{"formula": "VTaCSi", "sg": "R3m", "case": "at 10 GPa", "xc": "WC", "electronic density of states near the Fermi level (within about 0.2 eV) [states/eV per atom]": 0.907, "average Fermi velocity [10⁵ m/s]": 3.412}
{"formula": "MoSiC2", "sg": "R3m", "case": "+2.4% biaxial strain in the (10-10) plane", "xc": "PBEsol", "electronic density of states near the Fermi level (within about 0.2 eV) [states/eV per atom]": 0.419, "average Fermi velocity [10⁵ m/s]": 2.924}
{"formula": "VSSe", "sg": "#187", "case": "ferromagnetic", "xc": "vdW-DF-cx", "electronic density of states near the Fermi level (within about 0.2 eV) [states/eV per atom]": 0.583, "DOS spin polarization near EF [%]": -22.21, "maximum local spin moment [Bohr magnetons]": 0.729}
{"formula": "VSeTe", "sg": "#187", "case": "lattice fixed to that of MoSeTe", "xc": "rev-vdW-DF2", "electronic density of states near the Fermi level (within about 0.2 eV) [states/eV per atom]": 0.660, "DOS spin polarization near EF [%]": -23.61, "maximum local spin moment [Bohr magnetons]": 0.859}
{"formula": "TiNiSi2", "sg": "#123", "xc": "PBEsol", "electronic density of states near the Fermi level (within about 0.2 eV) [states/eV per atom]": 0.477}
{"formula": "NbZr3Si4", "sg": "#47", "case": "lattice fixed to that of NbTi3Si4", "xc": "PBE", "electronic density of states near the Fermi level (within about 0.2 eV) [states/eV per atom]": 0.480}
{"formula": "Si5Ge3Sn2", "sg": "R3m", "xc": "PBEsol", "electronic density of states near the Fermi level (within about 0.2 eV) [states/eV per atom]": 0.058}
{"formula": "Ti2W2VN5", "sg": "#107", "xc": "RPBE", "electronic density of states near the Fermi level (within about 0.2 eV) [states/eV per atom]": 0.480}
{"formula": "Fe5Mo3", "sg": "Im-3m", "case": "+3.6% biaxial strain in the (111) plane, other dimensions held", "xc": "PBE", "electronic density of states near the Fermi level (within about 0.2 eV) [states/eV per atom]": 1.107, "DOS spin polarization near EF [%]": 39.89, "maximum local spin moment [Bohr magnetons]": 2.616, "ΔE vs. the undeformed cell [meV atom⁻¹]": 43.75, "half-trace of the in-plane stress tensor (compression negative) [GPa]": 13.59}
{"formula": "rocksalt TiN", "xc": "PBE", "electronic density of states near the Fermi level (within about 0.2 eV) [states/eV per atom]": 0.427, "average Fermi velocity [10⁵ m/s]": 6.985}
{"formula": "Ba2MnMoO6", "sg": "#123", "experiment": "Ba2MnMoO6 (cubic rock-salt-ordered double perovskite, Fm-3m): ordered moment = 4.04 μB (powder, for Mn, neutron diffraction)", "xc": "PBEsol", "electronic density of states near the Fermi level (within about 0.2 eV) [states/eV per atom]": 0.265, "DOS spin polarization near EF [%]": -9.53, "maximum local spin moment [Bohr magnetons]": 3.289}
{"formula": "Ir3MnN", "sg": "#221", "xc": "PW91", "remark": "not the ground state", "electronic density of states near the Fermi level (within about 0.2 eV) [states/eV per atom]": 0.855, "DOS spin polarization near EF [%]": -5.27, "maximum local spin moment [Bohr magnetons]": 3.913}
{"formula": "Hf2PbC MAX phase", "xc": "WC", "electronic density of states near the Fermi level (within about 0.2 eV) [states/eV per atom]": 0.382}
{"formula": "westerveldite (FeAs)", "xc": "PBEsol", "remark": "doubtful", "electronic density of states near the Fermi level (within about 0.2 eV) [states/eV per atom]": 0.336}
{"formula": "Ni2GeSi", "sg": "#26", "xc": "r2SCAN", "electronic density of states near the Fermi level (within about 0.2 eV) [states/eV per atom]": 0.267}
{"formula": "BaSb2", "sg": "P6/mmm", "xc": "LAK", "electronic density of states near the Fermi level (within about 0.2 eV) [states/eV per atom]": 0.613, "average Fermi velocity [10⁵ m/s]": 5.145}
{"formula": "CoI2", "sg": "#166", "case": "3 GPa", "xc": "rev-vdW-DF2", "electronic density of states near the Fermi level (within about 0.2 eV) [states/eV per atom]": 0.656, "average Fermi velocity [10⁵ m/s]": 3.281, "DOS spin polarization near EF [%]": 94.59, "maximum local spin moment [Bohr magnetons]": 0.900}
{"formula": "NbN", "sg": "#194", "case": "lattice fixed to that of HfN", "xc": "SCAN", "electronic density of states near the Fermi level (within about 0.2 eV) [states/eV per atom]": 0.259}
{"formula": "Ca2LaCP", "sg": "#99", "case": "6 GPa", "xc": "TPSS", "electronic density of states near the Fermi level (within about 0.2 eV) [states/eV per atom]": 0.303}
{"formula": "CaIn2Si2", "sg": "#99", "case": "+1.5% axial strain in the [001] direction", "xc": "PBE+D3(BJ)", "remark": "doubtful", "electronic density of states near the Fermi level (within about 0.2 eV) [states/eV per atom]": 0.165}
{"formula": "β-brass (CuZn)", "sg": "#221", "xc": "PBEsol", "electronic density of states near the Fermi level (within about 0.2 eV) [states/eV per atom]": 0.245}
{"formula": "PbSn", "sg": "#216", "xc": "PBE", "electronic density of states near the Fermi level (within about 0.2 eV) [states/eV per atom]": 0.225, "average Fermi velocity [10⁵ m/s]": 7.756}
{"formula": "TaVN2", "sg": "#187", "case": "+1.2% isotropic strain within the (10-10) plane", "xc": "PBEsol", "remark": "doubtful", "electronic density of states near the Fermi level (within about 0.2 eV) [states/eV per atom]": 0.084}
{"formula": "AuGaSTe", "sg": "#160", "case": "1.5 GPa", "xc": "r2SCAN+rVV10", "electronic density of states near the Fermi level (within about 0.2 eV) [states/eV per atom]": 0.088}